First-principles data

InAl2BP4 (Amm2, No. 38); hybrid DFT (HSE06); theoretical band gap: 1.2 eV
Pb5C2Ge3 (R3m), at 4 GPa; optB86b-vdW; theoretical band gap: 0.0 eV
Mn4Al4Si3Ge (I4mm); DFT (r2SCAN); theoretical band gap: 0.0 eV
ZrNi2Si2 (I4/mmm), +2.4% biaxial strain in the (001) plane; hybrid DFT (HSE06); theoretical band gap: 0.0 eV
MgHg4S4Se (R3m), +0.8% biaxial strain in the (0001) plane; DFT-PBEsol; theoretical band gap: 0.0 eV
Rh2PtCu3 (Amm2), +4.5% shear strain between [100] and [010]; hybrid DFT (HSE06); theoretical band gap: 0.0 eV
TiIr7 (Fm-3m, No. 225); HISS+SOC; theoretical band gap: 0.0 eV
CsAgHfF6 (P312), +4.5% shear strain between [1-100] and [11-20]; DFT-PBEsol; theoretical band gap: 3.3 eV
HfZrTi2N4 (Cmmm, No. 65); hybrid DFT (HSE06); theoretical band gap: 0.0 eV
CrTiSi3C5 (P3m1), +1% biaxial strain in the (0001) plane, other dimensions held; r2SCANh; theoretical band gap: 0.8 eV
wurtzite SiC; B3LYP; theoretical band gap: 4.0 eV; vs experiment: band gap 3.2 eV (2H)
SrHgSi (P63/mmc, No. 194), +2.4% [0001] uniaxial strain; SOGGA; theoretical band gap: 0.0 eV
CuBOSe (Cc, No. 9), at 6 GPa; hybrid DFT (HSE06); theoretical band gap: 2.4 eV
zinc blende MgS; DD-RSH-CAM; theoretical band gap: 5.4 eV
zinc-blende AlAs (F-43m), +2.4% shear strain between [001] and [110]; DSH; theoretical band gap: 2.1 eV; vs experiment: unstrained AlAs (F-43m): band gap 2.16 eV
Ge2As2Te5 (P-3m1, No. 164), -1.5% [11-20] uniaxial strain; hybrid DFT (HSE06); theoretical band gap: 0.5 eV
AlSb (P63/mmc, No. 194), (0001) plane strained biaxially by +2%; hybrid DFT (HSE06); theoretical band gap: 0.0 eV; vs experiment: unstrained AlSb (sphalerite, F-43m): band gap 1.58 eV (300 K, indirect)
cubic spinel CdIn2O4, (110) plane strained biaxially by -1%; DFT-PBEsol; theoretical band gap: 1.0 eV
Ti3VMo2Ru2N4 (C2, No. 5); TPSS; theoretical band gap: 0.0 eV
Rb2NaMgF6 (Fm-3m, No. 225); LAK; theoretical band gap: 0.0 eV
AlB3As4 (R3m, No. 160), at 8 GPa; HLE17; theoretical band gap: 0.6 eV
Cd3ZnSeTe3 (Cm, No. 8); vdW-DF3-opt2; theoretical band gap: 0.3 eV
MgO, under +4.5% shear between [001] and [110]; M11-L; theoretical band gap: 5.5 eV; vs experiment: unstrained MgO (magnesia, Fm-3m): band gap 7.8 eV
Sr2TlInBr5Cl (P1, No. 1); GW (G0W0@PBEsol); theoretical band gap: 5.4 eV
BiSbO4 (P1); AM05; theoretical band gap: 1.3 eV
TiTaAl2 (P2/m, No. 10); DFT-PBEsol; theoretical band gap: 0.0 eV
LuScIn2 (P4/mmm, No. 123); hybrid DFT (HSE06); theoretical band gap: 0.0 eV
Ca2Fe2OS2F2 (I4/mmm, No. 139); DFT (LDA); theoretical band gap: 0.0 eV
RbPbSbBr6 (P312); revTPSS; theoretical band gap: 2.8 eV
delafossite CuCoO2 (R-3m); hybrid DFT (HSE06); theoretical band gap: 2.4 eV
SnPt4S3Se7 (P3m1, No. 156); HSE12s; theoretical band gap: 0.5 eV
Ti4WC4 (I4/m, No. 87); hybrid DFT (HSE06); theoretical band gap: 0.0 eV